Simulation summary

hafnium tantalum nitride Hf2TaN (Cmmm, #65); PBEsol; formation energy: -0.83 eV per atom
Hf-Pd-Ag compound Hf3PdAg2 (P4/mmm, #123); r²SCAN; formation energy: -0.11 eV per atom
Zr-Al compound ZrAl (P4/mmm, #123); r²SCAN+D3(BJ); formation energy: -0.50 eV per atom; vs experimental value: ZrAl (Cmcm): formation enthalpy = -85 kJ/mol
SrCd3In6O12Te (R3m, #160); PBEsol; formation energy: -1.35 eV per atom
PtCu3 (Cmmm); OFR2; formation energy: -0.12 eV per atom; vs experimental value: PtCu3 (Pm-3m): formation enthalpy = -43.2 kJ/mol
BSiPN4 (R3, #146); r²SCAN; formation energy: -0.96 eV per atom
TiSi2C3 (I-4m2); r²SCAN; formation energy: -0.24 eV per atom
Cu2SiS3 (Imm2, #44); r²SCAN; formation energy: -0.56 eV per atom